Simulation summary

## tetragonal ZrOS (space group P4/nmm), (100) surface, 14.4 Å film
DFT-PBE results
EA: 4.60 eV

## scheelite-type barium tungstate (space group I4₁/a)
PET-OMat-S (machine-learned potential) results
average volume per atom: 17.7 Å3/atom

## Al₃BN₄, sheet
DFT-PBEsol results
EA: 2.47 eV

## ZrO₂ (zirconium dioxide) (space group Pca2₁), (100) slab, film 8.0 angstroms in thickness
DFT-PBE results
EA: 3.40 eV
experimental value: ZrO2 (phase not stated): electron affinity 2.5 eV

## Cu2GaAlO4 (space group Pnnm), (001) surface, 4.4 Å film
DFT-PBE results
ionization potential: 4.62 eV

## L10 PdZn(101) surface (space group P4/mmm), film 8.9 angstroms in thickness
DFT-PBE results
electron work function: 4.65 eV

## CoNiSi4 (space group Imma), neutral Ni vacancy (site 2 of 2), 24-atom cell, from the pure elements
DFT (LDA) results
remark: doubtful: it includes the strain energy of another functional's geometry
formation energy: 2.86 eV

## FeB-type hafnium monosilicide(100) surface (space group Pnma), film 10.2 angstroms in thickness
DFT-PBEsol results
mean density of states in a window of roughly ±0.2 eV centred on E_F: 0.541 states/eV per atom

## K₂PbPCl (space group Cmmm)
SevenNet-l3i5 (machine-learned potential) results
remark: doubtful: it relaxed to a cell whose proportions differ from the given one's by over 8%
lowest zone-center optical phonon frequency (negative if imaginary): -56.82 1/cm

## B2 ScAg (space group Pm-3m), magnesium on the silver site (Mg_Ag), 1/16 substitution
DFT-r2SCAN results
mean density of states in a window of roughly ±0.4 eV centred on E_F: 0.849 states/eV per atom

## GaB2AsSb2 (space group P3m1), B-site Zn (next to 3 As and 1 Sb), 1 of 8 replaced
SevenNet-l3i5 (machine-learned potential) results
ΔE_sub: -0.51 eV

## CuAgAl2Se4 (space group I-4)
DFT-PBEsol results
hole conductivity effective mass (directional harmonic mean): 0.341 m₀
ω_max(Γ) of the simulation cell: 361.2 1/cm
ΔE_mix vs. I-42d CuAlSe₂ and I-42d AgAlSe₂: 7.818 meV/atom

## tetragonal PbTiO3 (space group P4mm), N substituting for O (next to 2 Ti), 1 in 18
DFT-PBEsol results
remark: doubtful: the moment doesn't fit the electron count, so bands are partly filled on this k-mesh
calculated max. energy gap near E_F: 1.400 eV
calculated E_gap (HOMO-LUMO): 0.000 eV

## Ti₂GeSi₃(100) surface (space group C2), film 6.4 angstroms in thickness
DFT-PBE results
surface energy γ: 1.72 J/m²

## TaAsP(100) surface (space group C2/m), film 16.1 angstroms in thickness
DFT-r2SCAN results
electron work function: 4.86 eV

## Rb₂SnO₂(100) surface (space group P2₁2₁2₁), film 11.8 angstroms in thickness
r2SCAN+D3(BJ) results
surface energy γ: 0.25 J/m²

## CuGaPCl (space group I2₁2₁2₁)
DFT-PBEsol results
modulus of rigidity (Hill average): 24.60 GPa
VRH Young's modulus: 63.26 GPa

## Al₃GaP₄ (space group P-43m)
DFT-PBEsol results
average volume per atom: 20.4 Å3/atom

## ZrSiTe (space group P4/nmm), neutral Te interstitial, 24-atom cell, from the pure elements
DFT-r2SCAN results
remark: doubtful: it includes the strain energy of another functional's geometry
formation energy: 5.17 eV

## cubic lanthanum dihydride, neutral hydrogen interstitial (Hᵢ), hydrogen-rich, 48 atoms/cell
PET-OMat-S (machine-learned potential) results
formation energy: -0.46 eV

## Mg₃P₂ (magnesium phosphide) (space group P-3m1), (11-20) slab, film 6.2 angstroms in thickness
DFT-PBEsol results
EA: 4.00 eV

## PbSi₂Ge₃(11-20) surface (space group P3m1), film 4.1 angstroms in thickness
DFT-PBE results
electron work function: 4.49 eV

## MgCu₂ Laves phase
DFT (LDA) results
calculated bandgap: 0.00 eV
experimental value: band gap 0 eV (a metal, no gap)

## Al (aluminum) (space group Fm-3m)
PBE+D3(BJ) results
average volume per atom: 15.8 Å3/atom
experimental value: volume 16.41 Å³/atom (diffraction)